- (110) Y4AgZn surface (P4/mmm), d_slab = 5.0 Å: DFT-LDA work function 3.3 eV
- CrFe2PtPd2 (C2/m): r²SCAN magnetic moment 1.7 μB per atom
- LaYGeSe (R3m), P substituting for Ge, 1 in 7: HSEsol (remark: doubtful: the average over energy may be far from the value at the Fermi level itself, and can even change the other way) density of states within about 0.4 eV of the Fermi level 0.140 states/eV per atom
- CoPt3Cu4 (P-1): r2SCAN+rVV10 volume 13 Å³ per atom
- Ca2PdH4 (I4/mmm), neutral vacancy on the Pd sublattice, 35-atom cell, chemical potentials of the pure elements: HSE (remark: doubtful: it includes the strain energy of another functional's geometry) formation energy 2.0 eV
- (001) Co8Ga surface (I4/mmm), d_slab = 5.2 Å: GGA-PBEsol magnetic moment 1.5 μB per atom
- La10In3Sb3 (P-62m), neutral vacancy on the Sb sublattice, 32-atom cell, chemical potentials of the pure elements: HSE (remark: doubtful: it includes the strain energy of another functional's geometry) formation energy 4.1 eV
- Cs2SeS2 (Cmc21): r²SCAN volume 36 Å³ per atom
- Ga2AlInAs2Sb2 (C2/m): r²SCAN mean distance from Al to its 4 nearest neighbours 2.593 Å, mean distance from In to its 4 nearest neighbours 2.706 Å
- La7Rh3 (P63mc), substitutional Ni on the Rh site, 1 out of 12: PET-OMat-S (machine-learned potential) substitution energy 1.0 eV
- Y3C (Immm), (010) surface, 5.0 Å film: HSE12s (remark: doubtful) density of states within about 0.2 eV of the Fermi level 0.543 states/eV per atom
- VCu2 (P6/mmm): SevenNet-0 (machine-learned potential) volume 12 Å³ per atom
- Ru4Zn2GaGe (P4/mmm), neutral vacancy on the Ge sublattice, 32-atom cell, chemical potentials of the pure elements: r2SCAN+SOC (remark: doubtful: it includes the strain energy of another functional's geometry) formation energy 4.1 eV
- Nb3MoRu2 (Cmmm): HISS density of states within about 0.2 eV of the Fermi level 0.331 states/eV per atom
- Nb14WZn (P4/mmm), neutral interstitial H atom, 32 atoms per supercell: r2SCAN+SOC density of states within about 0.4 eV of the Fermi level 0.973 states/eV per atom
- Ga3AlN4 (P3m1), C substituting for N (site 8 of 8), 12.5% C: PBEsol0 computed widest gap near the Fermi level 1.777 eV, computed gap between filled and empty levels 0.000 eV; vs experiment: Al0.25Ga0.75N (alloy, amorphous): optical gap = 4.1 eV (film, from transmission cutoff near 300 nm, UV-visible transmission)
- YSc2Pd4In (R-3m), substitutional Gd on the Y site, 1 out of 4: GGA-PBEsol density of states within about 0.4 eV of the Fermi level 0.595 states/eV per atom, spin polarisation near the Fermi level -0.31 %, net spin moment of the cell 7.246 μB, largest spin moment on one atom 6.991 μB
- Ca2Pt3Cu (R-3m), substitutional Co on the Cu site, 1 out of 4: optB88-vdW (remark: doubtful: it includes the strain energy of another functional's geometry) substitution energy 0.5 eV
- RbAuS2O8 (P-1): HSE lattice constant a 4.264 Å, lattice constant b 5.224 Å, lattice constant c 8.966 Å; vs experiment: a = 4.236, b = 4.975, c = 8.89 Å (single crystal, single-crystal diffraction, on the paper's own axes)
- (11-20) CoAg2Cu surface (R3m), d_slab = 6.8 Å: GGA-PBEsol work function 4.4 eV
- (100) Ba4AsBr5 surface (Immm), d_slab = 9.7 Å: DFT-LDA (remark: doubtful: it includes the strain energy of another functional's geometry) surface energy 0.5 J/m²
- (001) tetragonal barium molybdate surface, d_slab = 12.6 Å: GGA-PBEsol computed smallest direct gap 3.923 eV; vs experiment: bulk BaMoO4 (scheelite, I41/a): optical gap = 4.5 eV (powder, ball-milled 5 h at 500 rpm, crystallite size 24 nm, UV-Vis absorption)
- TiNb5C2N4 (P1), substitutional B on the C site (next to 6 Nb), 1 out of 8: HSE (remark: doubtful: it includes the strain energy of another functional's geometry) substitution energy 0.2 eV
- (001) Na2ThAg2Se4 surface (C2/m), d_slab = 13.9 Å: r²SCAN computed smallest direct gap 1.727 eV
- FePtCu2 (I-4m2), (100) surface, 7.4 Å film: r2SCAN+rVV10 density of states within about 0.2 eV of the Fermi level 0.627 states/eV per atom, spin polarisation near the Fermi level -54.50 %, largest spin moment on one atom 3.442 μB
- (110) CoVO4 surface (Cmcm), d_slab = 13.5 Å: MS-PBEl (remark: doubtful: it includes the strain energy of another functional's geometry) surface energy 1.6 J/m²
- TiAg2 (P6/mmm): GGA-PBEsol bulk modulus 131 GPa
- CaPtGa6 (P4/mmm): rev-vdW-DF2 density of states within about 0.4 eV of the Fermi level 0.292 states/eV per atom
- (110) Ta2Se3 surface (P21/m), d_slab = 8.9 Å: GAM electron affinity 3.5 eV
- cesium hexachlorocerate(IV) (P-3m1), (0001)-oriented surface, d_slab = 18.0 Å: r²SCAN surface energy 0.1 J/m²
- La3Pt3Ge (P-1), neutral La vacancy (7-fold site), 28-atom cell: HSE density of states within about 0.4 eV of the Fermi level 0.548 states/eV per atom
- sodium manganese silicate (Pc), neutral vacancy on the O sublattice (site 2 of 4), 32 atoms per supercell: r²SCAN net spin moment of the cell 20 μB, largest spin moment on one atom 4.178 μB